WTiO4 (space group Pmma), (100) surface, 3.9 Å film by DFT (PBEsol) -> theoretical band gap 0.00 eV
LiFe6Ge4 (10-11) surface (space group R-3m, #166), 8.4 Å slab by r2SCAN meta-GGA (remark: not the ground state) -> theoretical band gap 0.00 eV
4H-SnS2 (space group P63mc) by HSE06@PBE -> theoretical band gap 1.90 eV [measured: band gap = 2.22 eV (4-layer polytype, optical absorption)]
Al5GaSe6, 2D sheet by PBE+D3 -> theoretical band gap 2.07 eV
Ga3SbAs2 (space group P3m1, #156) by DFT (PBE) -> theoretical band gap 0.00 eV
HfZr2Ti3N6 (space group C2/m), (100) surface, 9.3 Å film by r2SCAN meta-GGA -> theoretical band gap 0.00 eV
InGaSe2, sheet by HSE06 hybrid DFT -> theoretical band gap 2.55 eV
InGaO3 (space group R-3, #148) by PBE+D3(BJ) -> theoretical band gap 1.37 eV [measured: InGaO3 (β-Ga2O3 type, C2/m): band gap = 3.3 eV (approximate)]
alpha-quartz SiO2 by MS2 -> theoretical band gap 6.25 eV [measured: band gap = 9.0 eV (quartz, approximate)]
CuPt-ordered InGaSb2 by HSE06 hybrid DFT (remark: doubtful: the result may owe much to the strain of another method's geometry) -> theoretical band gap 0.00 eV [measured: Ga0.5In0.5Sb (alloy, F-43m): band gap = 0.43 eV]
ScInN2 (space group P4/mmm, #123) by DFT (PBE) -> theoretical band gap 0.39 eV
AlGaO3 (space group R3c, #161) by PBE+D4 -> theoretical band gap 4.22 eV [measured: AlGaO3 (alloy, R-3c): band gap = 6.45 eV (film, XPS energy-loss onset)]
m-ZrO2 (010) surface, 10.5 Å slab by PBE0@PBE -> theoretical band gap 4.24 eV [measured: bulk ZrO2 (P21/c): band gap = 5.5 eV]
rock-salt TiC (space group Fm-3m), (001) surface, 4.3 Å film by PW91 -> theoretical band gap 0.00 eV
monoclinic InSe (space group C2/m, #12), 2D sheet, 3-layer stack by r2SCAN+D4 -> theoretical band gap 1.73 eV [measured: InSe (layered, R3m): optical gap = 1.73 eV (few layers, 3 layers, 8 K, photoluminescence)]
In3AlO6 (space group R3, #146) by HSE06@PBE -> theoretical band gap 3.33 eV
CaCu2Si2 (space group I4/mmm), (100) surface, 6.1 Å film by r2SCAN meta-GGA -> theoretical band gap 0.00 eV
CdI2-type HfSe2 by HSE06@PBE -> theoretical band gap 1.01 eV [measured: band gap = 1.13 eV]
NiP (010) surface (space group Pbca, #61), 6.9 Å slab by WC -> theoretical band gap 0.00 eV
Ta2NbN3 (10-10) surface (space group P-62m, #189), 9.0 Å slab by DFT (PBEsol) -> theoretical band gap 0.00 eV
GeSb2Se4 (space group R3m, #160) by LAK -> theoretical band gap 0.37 eV
B-Ta2O5 (space group C2/c), (001) surface, 8.0 Å film by HSE06@PBE -> theoretical band gap 4.85 eV [measured: Ta2O5 (phase not stated): band gap = 4.0 eV (n-type)]
rhombohedral graphite (C), 2D sheet, 3-layer stack by vdW-DF-C09 -> theoretical band gap 0.00 eV [measured: C (graphene, P6/mmm): band gap = 0.0 eV (monolayer)]
rock-salt AlN (001) surface, 4.0 Å slab by HSE06@PBE -> theoretical band gap 4.14 eV [measured: bulk AlN (P63mc): band gap = 6.28 eV]